{"formula": "BiSbSe3", "case": "neutral vacancy on the selenium sublattice (next to 3 Bi and 3 Sb) in a sheet, 35-atom supercell", "xc": "revTPSS", "calculated widest gap near the Fermi level [eV]": 0.745, "calculated gap between filled and empty levels [eV]": 0.745}
{"formula": "LiIO3", "sg": "P6_3", "measured": "band gap = 4.37 eV (room-temperature experimental gap)", "xc": "PBEsol+D3(BJ)", "calculated widest gap near the Fermi level [eV]": 3.595, "calculated gap between filled and empty levels [eV]": 3.595}